First-principles data

r2SCAN-L gives monoclinic AuCl3 (P2_1/c) a calculated min. direct gap of 1.36 eV.
vdW-DF-cx predicts that monoclinic NbS2Cl2 (C2/m) has a calculated min. direct gap of 1.35 eV.
In experiments on SrS (Fm-3m), the smallest direct gap is 4.83 eV (NaCl type, single crystal, 2 K, direct gap at X point). LC-ωPBE predicts that rock-salt SrS (Fm-3m) (on the r2SCAN+rVV10 structure) has a calculated min. direct gap of 8.99 eV.
In the lab, Bi2O3 (β, tetragonal, P-421c) shows a band gap of 2.58 eV. HSE06, corrected for spin-orbit coupling predicts that α-Bi2O3 (P2_1/c) has a calculated min. direct gap of 3.38 eV.
When HgIn2Te4 (I-4) is measured, the band gap is 0.86 eV (defect chalcopyrite, 298 K, structure assignment uncertain). r2SCAN0 gives defect chalcopyrite HgIn2Te4 (I-4) (on the r2SCAN+rVV10 structure) a calculated min. direct gap of 2.12 eV.
Experimentally, Bi2S3 (Pnma) has a smallest direct gap of 1.7 eV (electrodeposited film). G0W0 from PBE gives bismuthinite (Bi2S3) (lattice parameters and atomic positions from r2SCAN+rVV10) a calculated min. direct gap of 1.88 eV.
an optimally tuned hybrid with spin-orbit coupling predicts that monoclinic CsLaP4O12 (P2_1) (r²SCAN-relaxed geometry) has a calculated min. direct gap of 9.35 eV.
r2SCAN0 predicts that tetragonal KAg2PS4 (I-42m) (r²SCAN-relaxed geometry) has a calculated min. direct gap of 3.68 eV.
When Nb3Se5Cl7 (P21/m) is measured, the band gap is 1.49 eV (monoclinic, 300 K). HSE06 gives monoclinic Nb3Se5Cl7 (P2_1/m) (remark: it relaxed far from the starting structure) a calculated min. direct gap of 2.24 eV.
PBEsol predicts that alpha-Li3N has a calculated min. direct gap of 1.29 eV.
PBE0 predicts that orthorhombic YbCl2 (Pbca) has a calculated min. direct gap of 4.14 eV.
When MnPS3 (C2/m) is measured, the optical gap is 3.0 eV (monoclinic). B3LYP gives monoclinic MnPS3 (C2/m) (lattice parameters and atomic positions from r2SCAN+rVV10) a calculated min. direct gap of 3.26 eV.
PBEsol-1/2 predicts that KSi2P3 (C2/c) (on the r2SCAN structure) has a calculated min. direct gap of 1.60 eV.
HSE06 gives MgAl2O4 spinel (Fd-3m) (r²SCAN-relaxed geometry) a calculated min. direct gap of 7.19 eV.
LC-ωPBE predicts that olivine-type Cd2GeO4 (r²SCAN-relaxed geometry) has a calculated min. direct gap of 8.20 eV.
r2SCANh gives rock-salt BaTe (Fm-3m) a calculated min. direct gap of 2.86 eV.
PBE+U gives triclinic Ag6Mo10O33 (P-1) (remark: it relaxed far from the starting structure) a calculated min. direct gap of 2.07 eV.
Measurements on ZrSe2 (P-3m1) find a smallest direct gap of 1.61 eV. evGW0 gives 1T-ZrSe2 (P-3m1) (lattice parameters and atomic positions from r2SCAN+rVV10) a calculated min. direct gap of 2.14 eV.
In experiments on NiNb2O6 (Pbcn), the band gap is 2.2 eV (columbite-type orthorhombic). RPBE gives NiNb2O6 (Pbcn) a calculated min. direct gap of 1.36 eV.
HSE06+D3 predicts that PbCl2-type ThS2 has a calculated min. direct gap of 1.56 eV.
As measured, Sb5O7I (P21/c) has an optical gap of 3.3 eV (2MC, single crystal, 298 K, optical absorption edge). CAM-B3LYP gives Sb5O7I (P21/c) (on the r2SCAN+rVV10 structure) a calculated min. direct gap of 6.37 eV.
In experiments on CdIn2S4 (Fd-3m), the smallest direct gap is 2.62 eV (spinel, 300 K, allowed transition, optical). r2SCANh gives CdIn2S4 (Fd-3m) a calculated min. direct gap of 2.52 eV.
HSE06+D3 gives LiBa4Ta3O12 (P63mc) a calculated min. direct gap of 4.74 eV.
HSE06+D3 gives Sr2CuO2Cl2 (I4/mmm) a calculated min. direct gap of 3.60 eV.